vdW-DF gives Mg3CdF8 [Cmmm] (uniaxial [100] strain of +4.5%, laterally clamped) (remark: doubtful) a directionally averaged hole effective mass (harmonic mean) of 1.691 m0. MACE-MPA-0 (machine-learned potential) gives epsilon-Ti2N [P42/mnm] (-1.5% uniaxial strain along [100]) (remark: without LO-TO splitting) a maximum zone-center phonon frequency (no LO-TO splitting) of 571 1/cm. PW91 gives CaCO3 [Pnma] (fixed PbCO3 cell) a calculated band-gap energy of 4.08 eV. PBE predicts that TiMoN2 [P-6m2] (under biaxial strain of -0.8% in the (0001) plane) has a unit-cell parameter a of 2.843 Å, a unit-cell edge length c of 5.594 Å, a calculated density of 7.284 g/cc, a mean nearest-neighbour distance of 2.147 Å, a minimum first-shell distance around Mo of 2.136 Å and a largest Mo–ligand distance in the first coordination shell of 2.136 Å. EAM (force field) gives Fe2Pt3Ni3 [Cmmm] (at 15 GPa) an atomic volume of 11.4 Å³ per atom. PBEsol predicts that SrAgSF [P4/nmm] has a calculated band-gap energy of 1.22 eV. PET-OMat-S+D3(BJ) (machine-learned potential) gives MgZnO2 [Pmc21] (-1% [100] uniaxial strain) (remark: without LO-TO splitting) a maximum zone-center phonon frequency (no LO-TO splitting) of 555 1/cm. revPBE gives Ni2CuSn [P3m1] (remark: doubtful: it includes the strain energy of another functional's geometry) a formation energy per atom of -0.05 eV atom⁻¹. PBE+D3(BJ) gives W2Re2Se7Te [Pm] (-1.5% uniaxial strain along [100]) a largest Se–ligand distance in the first coordination shell of 2.574 Å and a mean transverse normal strain of 0.374 %. SevenNet-l3i5 (machine-learned potential) predicts that Ta2TiC3 [P-3m1] (under biaxial strain of -0.75% in the (11-20) plane) has an atomic volume of 10.8 Å³ per atom. MEAM (force field) gives B2 NiMn [Pm-3m] (-3% uniaxial strain along [111]) an atomic volume of 11.5 Å³ per atom. In experiments on unstrained NiMn (Pm-3m), the volume is 13.23 Å³/atom (diffraction). vdW-DF2 gives CaHfAu10 [P6/mmm] a DOS near EF (about ±0.4 eV) of 0.479 states/eV per atom. PBEsol gives Ga4Al2P3N3 [Pm] (remark: doubtful) a polycrystalline shear modulus in the Voigt-Reuss-Hill approximation of 47.33 GPa, a Hill Young's modulus EH of 124.8 GPa, a Poisson's ratio (Hill) of 0.318, a Vickers hardness HV from an empirical formula of 7.148 GPa, a speed of sound (longitudinal, polycrystalline) of 6.455 km s⁻¹ and a shear sound speed (polycrystalline) of 3.334 km s⁻¹. PBE predicts that Li8VO6 [R-3] (under biaxial strain of +1.5% in the (0001) plane) (remark: doubtful) has a near-EF spin polarization of 99.67 %. PET-OMat-S (machine-learned potential) gives Co2VSi [Fm-3m] a formation energy per atom of -0.43 eV atom⁻¹. HSE06@PBE predicts that orthorhombic ZnGeN2 [Pna21] has a calculated band-gap energy of 3.26 eV. In experiments on it, the band gap is 3.3 eV (orthorhombic). PBEsol predicts that Na3AsS4 [I-43m] has a speed of sound (longitudinal, polycrystalline) of 3.745 km s⁻¹, a shear sound speed (polycrystalline) of 1.715 km s⁻¹ and a Debye temperature (elastic) of 207.5 K. r2SCAN gives NbTa5IrPt [Pmm2] (on the lattice of NbMo5IrPt) a mean nearest-neighbour distance of 2.571 Å and a Ta-site bond length averaged over the 14 nearest neighbours of 2.913 Å. PBE gives TaPBr [P-3m1] (remark: doubtful: it includes the strain energy of another functional's geometry) a formation energy per atom of -0.46 eV atom⁻¹. PBEsol predicts that Mg2As2O7 [C2/m] (on the lattice of Mg2P2O7) has a calculated band-gap energy of 3.67 eV. HSE06@PBE gives a nanosheet of In4N3Cl3 a calculated Eg (direct) of 1.972 eV. PBEsol predicts that rutile GeO2 has a calculated Eg (direct) of 1.177 eV. When GeO2 (P42/mnm) is measured, the band gap is 4.68 eV (rutile, 10 K, optical absorption). PBEsol predicts that TaHf2NbGe4 [Pmmm] (under biaxial strain of +2.4% in the (001) plane) has an atomic volume of 17.7 Å³ per atom. PBE gives Pb3WS6 [Fm-3m] an atomic volume of 26.3 Å³ per atom.